Calculated properties

PET-OMAD-S (machine-learned potential) gives hexagonal NiMg2 (P6_222) a mean atomic volume of 16.6 Å3/atom. Experimentally, NiMg2 (P6222) has a volume of 17.17 Å³/atom (diffraction).